DFT results

At the DFT (r2SCAN) level, ordered AlTe₀.₂₅Se₀.₅S₀.₂₅ (P3m1, no. 156) shows a theoretical smallest direct gap of 1.874 eV. Experimentally, La2PdO4 (I4/mmm) has a density of 7.177 g/cm³ (powder, X-ray) and a = 4.055, c = 12.62 Å (powder). According to DFT (PBE), T′-La₂PdO₄ has a D_calc of 7.095 g/cm^3, an average nearest-neighbor distance ⟨dNN⟩ of 2.115 Å, a lattice parameter a of 3.999 Å, a unit cell dimension c of 13.12 Å and a mean distance between the palladium site and the 4 closest atoms of 2.000 Å. At the DFT (PBE) level, TbNi4Ga (P6/mmm) shows a formation energy of -0.45 eV atom⁻¹. According to revTPSS, Zn2SSe (P3m1) (+1.5% uniaxial strain along [11-20]) has a theoretical band gap of 1.54 eV. According to DFT (PBEsol), CoSe (P63/mmc) (at 6 GPa) has a density of states within about 0.2 eV of the Fermi energy of 0.873 states/eV per atom and an average band velocity magnitude at EF of 3.648 10⁵ m/s. At the DFT (PBEsol) level, hafnium tungsten titanium carbide (HfWTi₃C₅) (R3m, no. 160) shows a cell volume per atom of 10.4 A^3/atom. At the PET-MAD-S 1.6+D3(BJ) (machine-learned potential) level, indium gallium aluminum phosphide (In₃Ga₂AlP₆) (Cm, no. 8) shows a θD from elastic constants of 349.1 K. According to DFT (PBEsol), ordered In₀.₈₇₅Al₀.₁₂₅P₀.₃₇₅Sb₀.₆₂₅ (P3m1, no. 156) (+0.8% isotropic strain within the (0001) plane) has a lattice parameter a of 4.416 Å, a unit cell dimension c of 28.79 Å, a D_calc of 5.234 g/cm^3, an average nearest-neighbor distance ⟨dNN⟩ of 2.646 Å, a shortest bond length from Sb to its first coordination sphere of 2.756 Å and a distance from Sb to its farthest first-shell neighbor of 2.828 Å. As measured, unstrained TiCl4 (P21/c) has a density of 2.06 g/cm³ (solid). According to PBE+D3(BJ), titanium chloride (TiCl₄) (P2/c, no. 13) (-1.6% isotropic strain within the (001) plane) has a lattice parameter a of 6.011 Å, a unit-cell parameter b of 7.100 Å, a unit cell dimension c of 5.924 Å, a D_calc of 2.594 g/cm^3, an average nearest-neighbor distance ⟨dNN⟩ of 2.255 Å and a shortest bond length from Cl to its first coordination sphere of 2.187 Å. According to DFT (PBE), lead iron tin oxide (PbFe₂SnO₆) (R3, no. 146) ([11̄00]–[112̄0] shear strain: +6.75%) has a net spin moment of 0.00 Bohr magnetons per atom. According to PET-MAD-S 1.6+D3(BJ) (machine-learned potential), Al₃AsSb₂ (P3m1, no. 156) (under biaxial strain of +3% in the (112̄0) plane, other dimensions fixed) (remark: without LO-TO splitting) has a top zone-centre optical mode of 337 cm^-1. As measured, GaAs (F-43m) has a volume of 22.59 Å³/atom (diffraction). At the DFT (PBE) level, zinc-blende GaAs shows a cell volume per atom of 23.8 A^3/atom. At the DFT (LDA) level, Nb2CSi (R-3m) shows a density of states within about 0.2 eV of the Fermi energy of 0.651 states/eV per atom and an average band velocity magnitude at EF of 4.384 10⁵ m/s. At the DFT (PBE) level, hafnium zirconium nitride (HfZr₂N₃) (P2/m, no. 10) shows a cell volume per atom of 12.0 A^3/atom. According to DFT (r2SCAN), Cr₂Ge₂O₇ (C2/m, no. 12) has a largest single-site spin moment (m_max) of 2.870 μB. When Al2O3 (R-3c) is measured, the static permittivity is 9.4 (96% alumina ceramic). At the DFT (PBEsol) level, aluminum oxide (Al₂O₃) (Cmc2₁, no. 36) shows an ε(0) of 5.5.